1. PtNiGeSi in Pmn21, #31, -1.6% [001] uniaxial strain: PBEsol lattice constant a 3.521 Å, lattice constant b 5.533 Å, lattice constant c 5.755 Å, density 10.50 g/cm³, mean distance to the nearest neighbour 2.394 Å, shortest distance from Ge to its first shell of neighbours 2.426 Å
2. NaLaSn2O6 in P4/mmm, #123: PBE lattice constant a 4.064 Å, lattice constant c 8.255 Å, density 6.032 g/cm³, mean distance to the nearest neighbour 2.198 Å
3. orthorhombic ZnGeN2 in Pna21, +1.5% biaxial strain in the (001) plane: PBEsol lattice constant a 5.541 Å, lattice constant b 6.516 Å, lattice constant c 5.157 Å, density 5.922 g/cm³, mean distance to the nearest neighbour 1.921 Å, shortest distance from Ge to its first shell of neighbours 1.878 Å; vs measured: ZnGeN2 (ordered orthorhombic, wurtzite-derived, Pna21): a = 6.45, b = 5.462, c = 5.193 Å (powder X-ray diffraction, on the paper's own axes)
4. Ta4Nb2Ni7 in R-3m, #166: PBE lattice constant a 4.868 Å, lattice constant c 26.50 Å
5. Co2Ni in Cm, +2% uniaxial strain along [001]: r²SCAN lattice constant a 9.063 Å, lattice constant b 2.445 Å, lattice constant c 6.004 Å, density 9.136 g/cm³, mean distance to the nearest neighbour 2.436 Å, shortest distance from Co to its first shell of neighbours 2.428 Å
6. GaAlN2 in P3m1, -1% biaxial strain in the (0001) plane: PBEsol lattice constant a 3.117 Å, lattice constant c 5.126 Å, density 4.803 g/cm³, mean distance to the nearest neighbour 1.902 Å, shortest distance from Ga to its first shell of neighbours 1.924 Å, longest distance from Ga to its first shell of neighbours 1.958 Å
7. HfSeTe in P3m1, #156: PBE+D3(BJ) lattice constant a 3.792 Å, lattice constant c 6.374 Å, density 8.054 g/cm³, mean distance to the nearest neighbour 2.733 Å
8. Hf4TiCN4 in R3m, #160: PBEsol lattice constant a 3.165 Å, lattice constant c 38.48 Å, density 12.38 g/cm³, mean distance to the nearest neighbour 2.220 Å
9. Li2Be2CTe in P4mm, #99: PBE+D3(BJ) lattice constant a 3.352 Å, lattice constant c 6.554 Å, density 3.867 g/cm³, mean distance to the nearest neighbour 2.113 Å
10. Lu2Pd2Pb in P4/mbm, #127: PBEsol lattice constant a 7.669 Å, lattice constant c 3.547 Å, density 12.26 g/cm³, mean distance to the nearest neighbour 2.835 Å; vs measured: a = 7.693, c = 3.56 Å (diffraction)
11. MgCdZn3O5 in R3m: PBE lattice constant a 3.320 Å, lattice constant c 41.26 Å, density 5.223 g/cm³, mean distance to the nearest neighbour 2.007 Å
12. Ge6SeTe5 in Cm, #8: r²SCAN lattice constant a 7.739 Å, lattice constant b 4.150 Å, lattice constant c 20.41 Å, density 5.846 g/cm³, mean distance to the nearest neighbour 2.760 Å, β of the conventional cell 92.80 °
13. HoNi4Si2 in Pnnm, #58: PBE lattice constant a 6.697 Å, lattice constant b 14.73 Å, lattice constant c 3.829 Å
14. Mg2HgZnO4 in P4mm, #99: PBEsol lattice constant a 2.984 Å, lattice constant c 10.11 Å, density 6.984 g/cm³, mean distance to the nearest neighbour 2.057 Å
15. CdHgAsCl in P3m1, #156, under 1 GPa pressure: PBE lattice constant a 4.502 Å, lattice constant c 6.993 Å, density 5.729 g/cm³, mean distance to the nearest neighbour 2.619 Å, shortest distance from Hg to its first shell of neighbours 2.527 Å, longest distance from Hg to its first shell of neighbours 2.527 Å
16. HfPbSi2O8 in Pmmm, #47, under 7.5 GPa pressure: PBE lattice constant a 2.997 Å, lattice constant b 6.463 Å, lattice constant c 6.585 Å, density 7.418 g/cm³, mean distance to the nearest neighbour 1.889 Å, mean distance from the Hf site to its 6 nearest neighbours 2.011 Å
17. Zn2GaSi in Fm-3m, #225, under 12 GPa pressure: PBE lattice constant a 6.162 Å, density 6.490 g/cm³, mean distance to the nearest neighbour 2.668 Å
18. InGa3As3Sb in Amm2, #38: PBEsol lattice constant a 4.155 Å, lattice constant b 8.331 Å, lattice constant c 11.78 Å, density 5.461 g/cm³, mean distance to the nearest neighbour 2.492 Å
19. Co4TiGeO8 in Cm, #8: PBE+U lattice constant a 10.34 Å, lattice constant b 5.979 Å, lattice constant c 5.964 Å, β of the conventional cell 125.1 °
20. CoFe in Cmmm, #65: PBEsol lattice constant a 2.779 Å, lattice constant b 3.975 Å, lattice constant c 3.939 Å, density 8.761 g/cm³, mean distance to the nearest neighbour 2.410 Å, shortest distance from Fe to its first shell of neighbours 2.410 Å; vs measured: CoFe (wairauite, Pm-3m): density 8.23 g/cm³ (calculated from X-ray cell)
21. TaNbFe4In2 in R-3m, #166, (0001)-plane biaxial strain: +1.2%: PBE lattice constant a 4.381 Å, lattice constant c 21.03 Å, density 10.36 g/cm³, mean distance to the nearest neighbour 2.625 Å, shortest distance from Ta to its first shell of neighbours 2.616 Å, longest distance from Ta to its first shell of neighbours 2.678 Å
22. Ge4SeTe3 in C2/m, #12: r²SCAN lattice constant a 13.80 Å, lattice constant b 4.164 Å, lattice constant c 7.199 Å, density 6.132 g/cm³, mean distance to the nearest neighbour 2.904 Å, β of the conventional cell 99.97 °
23. BiSbSeTe2 in P21/m, #11, +2.4% [100] uniaxial strain: PBE+D3(BJ) lattice constant a 7.533 Å, lattice constant b 4.221 Å, lattice constant c 10.11 Å, density 7.120 g/cm³, mean distance to the nearest neighbour 3.000 Å, shortest distance from Te to its first shell of neighbours 2.965 Å
24. Ca2ZnN2 in I4/mmm, #139, (001)-plane biaxial strain: +0.8%: PBEsol lattice constant a 3.578 Å, lattice constant c 12.43 Å, density 3.623 g/cm³, mean distance to the nearest neighbour 2.039 Å, shortest distance from Ca to its first shell of neighbours 2.364 Å, longest distance from Ca to its first shell of neighbours 2.538 Å; vs measured: unstrained Ca2ZnN2 (I4/mmm): a = 3.583, c = 12.658 Å (powder X-ray diffraction)